Computed values

Calculations on Mg2Mn2S3Te (Cm) (spins up-up-down) with LDA+U yield a largest local magnetic moment (spin contribution) of 4.251 μB and a relative total energy (ferromagnetic start = 0) of -67.56 meV per Mn atom.

With DFT-PBEsol, we obtain for Cd$_3$Pb$_5$O$_8$ (Cm) a hole effective mass m$_h$* harmonically averaged over directions of 0.646 m0.

With LDA+U, we obtain for ScBi2FeO6 (R-3) (on the lattice of TiBi2FeO6) a largest local magnetic moment (spin contribution) of 4.150 μB.

With HSE06+D3(BJ), we obtain for HfPtS$_4$ (P1) (at 1.5 gigapascals) a theoretical band gap E$_g$ of 1.6 eV.

Calculations on Ba$_2$YZrO$_6$ (C2/m) with SCAN (remark: doubtful: it includes the strain energy of another functional's geometry) yield a ΔH$_f$ of -3.4 eV/atom.

With MACE-MPA-0 (machine-learned potential), we obtain for CdB$_2$GeO$_6$ (R-3) a lowest optical-branch frequency at the BZ center (negative for an imaginary mode) of 134.2 cm⁻¹.

With PET-OMat-S (machine-learned potential), we obtain for Ti5Ru3Ga2 (P3m1) a lowest optical-branch frequency at the BZ center (negative for an imaginary mode) of 24.93 cm⁻¹.

Calculations on Ag$_3$HgSe$_2$ (R32) with SevenNet-l3i5 (machine-learned potential) (remark: doubtful: it relaxed to a cell whose proportions differ from the given one's by over 8%) yield a ΔH$_f$ of 0.0 eV/atom.

Calculations on YTaN$_2$O (Pmc2$_1$) with revPBE0 yield a theoretical band gap E$_g$ of 4.4 eV. In experiments on YTaN2O (alloy, Pnma), the band gap is 2.1 eV (diffuse reflectance).

With OFR2, we obtain for Ti$_3$Ni (Pm-3n) a ΔH$_f$ of -0.2 eV/atom.

With PBEsol+D3, we obtain for BaAgIn6 (P4/mmm) (remark: doubtful: it includes the strain energy of another functional's geometry) a ΔH$_f$ of -0.3 eV/atom.

Calculations on Hf2Nb3WN6 (Amm2) with SevenNet-0 (machine-learned potential) yield a ΔH$_f$ of -1.1 eV/atom.

With DFT (r2SCAN), we obtain for Cd5BeS3Te3 (Cm) (-3.6% biaxial strain in the (001) plane, other dimensions held) a conduction-band effective mass of 0.17 m0.

With DFT (r2SCAN), we obtain for Ru$_6$Cd$_5$P (Immm) (at 10 gigapascals) a longest Cd–X distance (X = first-shell neighbor) of 3.288 Å and a ΔV/V of -5.865 %.

Calculations on Na$_3$Ag$_3$As$_2$ (R-3m) (under uniaxial strain of +3.6% in the [1-100] direction) with B1WC yield a theoretical E$_g$ (direct) of 1.284 eV.

Calculations on PtMoO$_4$ (P-1) with DFT (r2SCAN) yield a ΔH$_f$ of -1.3 eV/atom.

Calculations on Mn2PtNiN (P4/mmm) (at 10 GPa) with PBEsol+SOC yield an electronic DOS in a window of about ±0.2 eV centered on the Fermi energy of 0.866 states/eV per atom, a largest local magnetic moment (spin contribution) of 3.038 μB and a maximum absolute local orbital moment of 0.053 μB.

Calculations on ScO$_2$ (C2/m) ((001)-plane biaxial strain: +1.2%) with DFT (r2SCAN) yield a mean atomic volume of 11 Å³ per atom.

Calculations on PdPtSi2 (P4mm) (+0.5% uniaxial strain along [100]) with HSE03 yield a theoretical band gap E$_g$ of 0.0 eV.

Calculations on B2Al5As4Bi3 (R3m) with DFT (r2SCAN) yield a unit cell dimension a of 4.046 Å, a length of lattice vector c of 70.48 Å, a crystal density of 5.399 g/cc, an average nearest-neighbor distance ⟨d$_{NN}$⟩ of 2.431 Å, a shortest bond length from B to its first coordination sphere of 2.368 Å and a longest B–X distance (X = first-shell neighbor) of 2.460 Å.

With MS1, we obtain for Cs$_2$AgAuS$_2$ (P-6m2) (P-6m2 ordering, 50% unlike pairs) (remark: doubtful: it includes the strain energy of another functional's geometry) an energy relative to the P-6m2 ordering with 0% unlike pairs of 4.086 meV atom⁻¹.

With DFT (r2SCAN), we obtain for chalcopyrite CdGeAs$_2$ an incompressibility of 61 GPa. Measurements on it find a bulk modulus of 69.7 GPa.

With DFT (r2SCAN), we obtain for SrCoMgGa2 (P4/mmm) a ΔH$_f$ of -0.2 eV/atom.

Calculations on Cu6SbSn (P-6m2) with HISS yield a theoretical band gap E$_g$ of 0.0 eV.